When the (001) surface of SrIn2I4 [C2/m] (16.4 Å film) is calculated with r2SCAN+D4, the computed smallest direct gap is 2.864 eV.

We ran revTPSS on a W dopant on a Nb site (W<sub>Nb</sub>) (next to 8 Mn and 6 Nb) in Nb<sub>3</sub>Mn<sub>2</sub>Ru [P4/mmm] (1 in 12) (remark: doubtful: it includes the strain energy of another functional's geometry) and found that its substitution energy is 0.69 eV.

We ran PET-OMat-S (machine-learned potential) on the (100) ScPdAg surface [I4mm] (8.5 Å film) and found that its surface energy is 1.40 J/m².

When a neutral missing S atom (V<sub>S</sub>) (next to 1 Mo and 2 W) in WMo<sub>3</sub>S<sub>2</sub>Se<sub>6</sub> [Pm] (24-atom cell, from the pure elements) is calculated with r2SCAN+rVV10, the defect formation energy is 3.85 eV.

When a neutral missing Si atom (V<sub>Si</sub>) (10-fold site) in Mo<sub>2</sub>RuNiSi<sub>2</sub> [R3m] (24-atom cell, from the pure elements) is calculated with PET-OMat-S (machine-learned potential), the defect formation energy is 2.83 eV.

When the (11-20) CdAl<sub>4</sub>Sb<sub>4</sub>S surface [R3m] (4.3 Å film) is calculated with r2SCAN meta-GGA, the computed band gap is 1.92 eV.

We ran GGA-PBEsol on a neutral B interstitial (B<sub>i</sub>) in Mg<sub>2</sub>RuPt<sub>9</sub> [P4/mmm] (24-atom cell, from the pure elements) (remark: doubtful) and found that its defect formation energy is 0.18 eV.

We ran DFT-LDA on the neutral Ru self-interstitial (Ru<sub>i</sub>) in Nb<sub>8</sub>RuAl<sub>3</sub>C<sub>4</sub> [Imm2] (32-atom cell, from the pure elements) (remark: doubtful: it includes the strain energy of another functional's geometry) and found that its defect formation energy is -0.13 eV.

We ran r2SCAN meta-GGA on SiGe<sub>17</sub>C<sub>2</sub> [Pm] (far pair) and found that its shortest distance between the two Si atoms is 3.873 Å.

We ran SevenNet-0 (machine-learned potential) on Bi4AlGa3O12 [P2] and found that its shear modulus (Hill average) is 37.40 GPa, its Young's modulus (Hill average) is 96.95 GPa, its highest zone-centre vibration of the computed cell is 706.9 cm⁻¹, its energy of mixing from BiGaO3 and BiAlO3 in the Pcca structure is 2.852 meV/atom, its Poisson's ratio (Hill average) is 0.296 and its longitudinal speed of sound in a polycrystal is 4.200 km/s.

We ran HSE12s on the (11-20) KCuSe surface [P6<sub>3</sub>/mmc] (8.2 Å film) and found that its ionization potential is 4.68 eV.

When a Pb dopant on an In site (Pb<sub>In</sub>) (next to 2 As and 2 P) in InGa<sub>3</sub>P<sub>2</sub>As<sub>2</sub> [Pmm2] (1 in 4) is calculated with SCAN (remark: doubtful: it includes the strain energy of another functional's geometry), the substitution energy is 1.71 eV.

When an In dopant on a Ti site (In<sub>Ti</sub>) (site 2 of 2) in Sr<sub>2</sub>Ti<sub>3</sub>O<sub>8</sub> [C2/m] (1 in 6) is calculated with HSE06 hybrid DFT (remark: doubtful: it includes the strain energy of another functional's geometry), the substitution energy is 7.50 eV.

We ran r2SCAN meta-GGA on the (100) AgCu<sub>2</sub>Al surface [Pmmn] (4.3 Å film) and found that its mean distance to the nearest neighbour is 2.582 Å, its distance between the film's outermost nuclei is 2.635 Å and its shortest distance between two atoms is 2.511 Å.

We ran r2SCAN meta-GGA on the (001) surface of Co8Al [I4/mmm] (7.0 Å film) and found that its density of states within about 0.2 eV of the Fermi level is 0.695 states/eV per atom, its spin polarisation near the Fermi level is -47.35 % and its largest spin moment on one atom is 1.965 μB.

When an O dopant on a F site (O<sub>F</sub>) (site 4 of 5) in NaZr<sub>2</sub>VF<sub>11</sub> [C2/m] (1 in 22) is calculated with r2SCAN+rVV10, the net spin moment of the cell is 5 μB and the largest spin moment on one atom is 2.076 μB.

We ran PET-OMat-S (machine-learned potential) on the (001) Pt<sub>5</sub>Ni<sub>4</sub> surface [C2/m] (22.7 Å film) and found that its surface energy is 1.91 J/m².

We ran HSE06 hybrid DFT on a neutral missing Zn atom (V<sub>Zn</sub>) (site 3 of 8) in Zn<sub>8</sub>S<sub>5</sub>SeTe<sub>2</sub> [P3m1] (48-atom cell) (remark: doubtful) and found that its net spin moment of the cell is 0.000 μB.

We ran HSE06 hybrid DFT on a Sb dopant on a Sn site (Sb<sub>Sn</sub>) in Ti<sub>5</sub>Sn<sub>3</sub> [P6<sub>3</sub>/mcm] (1 in 12) and found that its density of states within about 0.4 eV of the Fermi level is 0.523 states/eV per atom.

When a Mo dopant on an Au site (Mo<sub>Au</sub>) in Au<sub>3</sub>Cu [Pm-3m] (1 in 24) is calculated with PET-OMat-S (machine-learned potential), the substitution energy is 1.63 eV.

We ran GGA-PBEsol on HfPo [P63/mmc] and found that its energy of formation is -0.19 eV per atom.

We ran r2SCAN meta-GGA on Zr<sub>6</sub>Co<sub>6</sub>Li<sub>2</sub>Ni [Immm] and found that its mean distance from Ni to its 4 nearest neighbours is 2.481 Å.

When a neutral missing O atom (V<sub>O</sub>) (site 1 of 3) in NiSiO<sub>3</sub> (nickel metasilicate) [C2/c] (40-atom cell) is calculated with HSE06 hybrid DFT, the largest spin moment on one atom is 1.769 μB.

We ran r2SCAN+SOC on a Lu dopant on a Ta site (Lu<sub>Ta</sub>) in TaMoN [P4/nmm] (1 in 8) and found that its density of states within about 0.4 eV of the Fermi level is 0.247 states/eV per atom.

We ran r2SCAN meta-GGA on MnGa<sub>4</sub> [R-3m] and found that its density of states within about 0.4 eV of the Fermi level is 0.240 states/eV per atom and its largest spin moment on one atom is 1.766 μB. Measurements on MnGa4 (Im-3m) find an ordered moment of 0.8 μB (for Mn, at 1.5 K, by neutron powder diffraction, on a polycrystal).

When Ga<sub>5</sub>P<sub>2</sub>As<sub>3</sub> [Imm2] is calculated with GGA-PBEsol, the mean electron mass is 0.06 electron masses.

When the (11-20) MgCd<sub>4</sub>Te<sub>5</sub> surface [R3m] (4.6 Å film) is calculated with GGA-PBEsol, the ionization potential is 5.48 eV.

We ran PET-OMat-S (machine-learned potential) on a N dopant on a P site (N<sub>P</sub>) (site 3 of 5) in In<sub>6</sub>Al<sub>2</sub>P<sub>5</sub>As<sub>3</sub> [P1] (1 in 10) and found that its substitution energy is 1.11 eV.

We ran r2SCAN meta-GGA on a neutral missing Ti atom (V<sub>Ti</sub>) (next to 3 C and 3 N) in Ti<sub>3</sub>Cr<sub>2</sub>C<sub>2</sub>N<sub>3</sub> [R-3m] (40-atom cell) and found that its mean outward shift of the defect site's first shell of neighbours is 0.065 Å and its largest shift of a host atom is 0.100 Å.

When the (001) surface of SrPd4Si2 [P42/mnm] (7.5 Å film) is calculated with PET-OMAD-S (machine-learned potential), the surface energy is 1.46 J/m².

We ran PBE0@PBE on the (11-20) surface of CdZn2Se3 [P3m1] (4.1 Å film) and found that its electron affinity is 3.00 eV.

We ran rVV10 on a sheet of Al2Se5 [C2/m] (4 layers) and found that its hole mass (harmonic mean over directions) is 0.625 m_e.